First-principles data

Compound	Symmetry	Case	expt.	Method	Result
Ruddlesden-Popper distrontium stannate	I4/mmm	(001) in-plane biaxial strain of -1.5%	-	PET-MAD-S 1.6 (machine-learned potential)	average volume per atom 14.6 Å^3/atom
Ni₂CuSn	F-43m	at 1.5 gigapascals	-	DFT-r2SCAN	density of states within about 0.2 eV of the Fermi energy 0.526 states/eV per atom; mean Fermi speed 6.508 10⁵ m/s
NbWSn2S8	Cm	+3% uniaxial strain along [100]	-	PBE+D3(BJ)	unit-cell edge length a 12.62 angstrom; lattice parameter b 6.825 angstrom; c 6.232 angstrom; ρ_calc 5.124 g/cm³; mean distance to the closest neighbouring atom 2.448 angstrom; minimum distance from W to its nearest neighbors 2.370 angstrom
LaLiH₂F₂	R3m	at 8 gigapascals	-	PET-OMat-S (machine-learned potential)	average volume per atom 11.0 Å^3/atom
La₂Ag₄SnGa	R-3m	-	-	DFT-PBE	ΔH_f -0.35 eV atom⁻¹
SnGeSi₁₂	R3m	(0001) in-plane biaxial strain of -0.75%	-	DFT-PBEsol	strain along the (0001) plane normal 0.367 %
MnWSb₂	P-3m1	at 6 gigapascals	-	DFT-PBE	average volume per atom 18.3 Å^3/atom
gallium monotelluride (GaTe)	P6₃mc	-	GaTe (monoclinic, C2/m): density = 5.44 g/cm³	PBE+D3(BJ)	ρ_calc 5.471 g/cm³; mean distance to the closest neighbouring atom 2.560 angstrom; unit-cell edge length a 4.081 angstrom; c 33.21 angstrom; mean distance d_avg of the 3 nearest atoms from the Te site 2.679 angstrom
NbWO₄	Cmmm	at 2 gigapascals	-	DFT-PBE	maximum first-shell W–neighbour separation r_max 2.045 angstrom; volumetric strain -0.764 %
GeSi₃O₈	C2	-2.25% equibiaxial strain in (001), other strain components zero	-	rigid-ion Morse (force field)	elastic strain energy 2.341 meV atom⁻¹; average in-plane stress (tensile positive) -1.211 GPa
LuFeO₃	Cc	-	LuFeO3 (Pnma): volume = 10.94 Å³/atom (diffraction)	PBE+U	average volume per atom 12.2 Å^3/atom
CdZnS2	P-4m2	-0.5% biaxial strain in the (110) plane	-	DFT-PBE	elastic strain energy 0.309 meV atom⁻¹; average in-plane stress (tensile positive) -0.333 GPa
low quartz (silicon(IV) oxide)	-	+2.4% equibiaxial strain in (0001), other strain components zero	-	DFT-PBEsol	elastic strain energy 2.467 meV atom⁻¹; average in-plane stress (tensile positive) 1.593 GPa
SrAuSi₃	I4mm	(001) in-plane biaxial strain of +0.75%	-	PET-OMAD-S (machine-learned potential)	average volume per atom 19.1 Å^3/atom
HfTaNbN3	Imm2	+2.4% uniaxial strain along [001]	-	DFT-PBE	maximum first-shell N–neighbour separation r_max 2.428 angstrom; mean lateral strain ε_lat -0.664 %
InGaSe₂	P3m1	+1.5% equibiaxial strain in (0001), other strain components zero	-	HSE06@PBE	calculated bandgap energy 0.91 eV